Simulation summary

CdCl2-type NiI2
functional: DFT-LDA
remark: not the ground state
largest atomic spin magnetic moment: 1.155 μ_B
experiment: ordered moment = 1.6 μB (for Ni, 4.2 K, neutron diffraction)

orthorhombic Ta2WSi6 [C222]
functional: GGA-PBE
DOS within ~0.2 eV of E_F: 0.290 states/eV per atom
modulus of rigidity (Hill average): 147.2 GPa
isotropic Young's modulus in the Voigt–Reuss–Hill (VRH) scheme: 352.8 GPa

(11-20) trigonal GaAlAsSb surface [P3m1], 6.3 Å slab
functional: HSE
ionization potential: 5.45 eV

SnGeBi3SbSe8, 2D sheet
functional: GGA-PBEsol
remark: doubtful
work function Φ: 5.56 eV

(11-20) trigonal HgZn2Te3 surface [P3m1], 8.8 Å slab
functional: DFT-LDA
remark: doubtful: it includes the strain energy of another functional's geometry
surface energy γ: 0.33 J/m2

Zr2AlC MAX phase, neutral V_{Al} defect, 32-atom cell, chemical potentials of the pure elements
functional: DFT-LDA
remark: doubtful: it includes the strain energy of another functional's geometry
formation energy E_f: 2.65 eV

monoclinic VSnS3Se [P2_1/m]
functional: r2SCAN+rVV10
net magnetization: 0.18 μB per atom

simple cubic Ge, Bi_{Ge} defect, sublattice concentration 1/32
functional: GFN1-xTB (tight binding)
DOS within ~0.4 eV of E_F: 0.493 states/eV per atom

trigonal CuInO2 [P3m1]
functional: SevenNet-0 (machine-learned potential)
E_form: -0.91 eV per atom

tetragonal MoSiC2 [P-4m2]
functional: GGA-PBEsol
E_form: 0.41 eV per atom

Cd5S2Se2Te [I-4m2]
functional: r²SCAN
average volume per atom: 28.6 Å^3/atom

monoclinic Si8C7Ge [Pm]
functional: LAK
DOS within ~0.4 eV of E_F: 0.058 states/eV per atom

(010) orthorhombic Hf3ZrCN surface [Amm2], 15.1 Å slab
functional: GGA-PBE
remark: doubtful: it includes the strain energy of another functional's geometry
surface energy γ: 2.19 J/m2

BeOs2Si, (110)-oriented film, thickness: approx. 8 Å, indexing: ordered cell, substitution: Ge for outermost Be
functional: GGA-PBEsol
DOS within ~0.2 eV of E_F: 0.562 states/eV per atom

(11-20) trigonal GeSiC surface [P3m1], 5.0 Å slab
functional: PET-OMat-S (machine-learned potential)
surface energy γ: 1.14 J/m2

CaCrF4 [I4/mcm], neutral F vacancy, 24-atom cell
functional: r²SCAN
net μ_spin per cell: 17 μ_B
largest atomic spin magnetic moment: 4.172 μ_B

monoclinic Bi2SeS2 [Pm]
functional: PBE0@PBE
computed energy gap: 1.52 eV

rhombohedral Li8SnO6 [R-3], Pb_{Li} defect (3-fold site), 6.25% Pb substitution
functional: GGA-PBE
net μ_spin per cell: 1 μ_B
largest atomic spin magnetic moment: 0.387 μ_B

WMoSeTe3 [P3m1], As substituting for Te (site 2 of 3), 1 in 12
functional: GGA-PBE
remark: doubtful
net μ_spin per cell: 0.331 μ_B
largest atomic spin magnetic moment: 0.083 μ_B

(11-20) CuPt-type InAlP2 surface, 4.0 Å slab
functional: GGA-PBE
surface energy γ: 0.54 J/m2

(10-10) 2H-AuAlO2 surface [P6_3/mmc], 10.2 Å slab
functional: GGA-PBE
computed direct gap E_g,dir: 1.303 eV

tetragonal TiNbAl6 [P4/mmm], Sn_{Al} defect (next to 8 Al and 4 Nb), sublattice concentration 1/24
functional: TPSS
remark: doubtful: it includes the strain energy of another functional's geometry
substitution energy: 0.97 eV

orthorhombic SbSeBr [Pnma], Te_{Br} defect, sublattice concentration 1/8
functional: GGA-PBEsol
substitution energy: 1.86 eV

orthorhombic Sn3ZnO4 [Pmm2]
functional: PBE+D3(BJ)
average electron effective mass: 0.49 mₑ

L12 LaPd3 [Pm-3m], (111) surface, 4.8 Å film
functional: GGA-PBEsol
surface energy γ: 1.23 J/m2

HgSiCSe, neutral V_{Si} defect in a sheet, supercell of 36 atoms at an in-plane biaxial strain of +1.5%
functional: GGA-PBE
remark: doubtful
work function Φ: 4.45 eV

WC-type NbN [P-6m2], neutral V_{N} defect, 36 atoms per supercell
functional: GGA-PBEsol
DOS within ~0.4 eV of E_F: 0.253 states/eV per atom

Cu2Al3 [P-3m1], (0001) surface, 5.1 Å film
functional: GGA-PBE
average nearest-neighbor distance: 2.506 Å
distance between the top and bottom atomic planes of the slab: 3.333 Å
shortest interatomic distance: 2.486 Å

CoNiBr4 [C2/m], sheet, 1 layer
functional: rev-vdW-DF2
largest atomic spin magnetic moment: 2.366 μ_B

rhombohedral GeBi2Te4 [R-3m], neutral V_{Bi} defect, 28-atom cell, chemical potentials of the pure elements
functional: DFT-LDA
remark: doubtful: it includes the strain energy of another functional's geometry
formation energy E_f: 2.51 eV

monoclinic SnGeSiN4 [P2_1/m]
functional: r2SCAN+D3(BJ)
average volume per atom: 12.9 Å^3/atom

FeI2 [P-3m1], neutral Fe vacancy, 24-atom cell
functional: rev-vdW-DF2
DOS within ~0.4 eV of E_F: 1.087 states/eV per atom
spin polarization near E_F: -17.85 %
net μ_spin per cell: 3.235 μ_B
largest atomic spin magnetic moment: 3.412 μ_B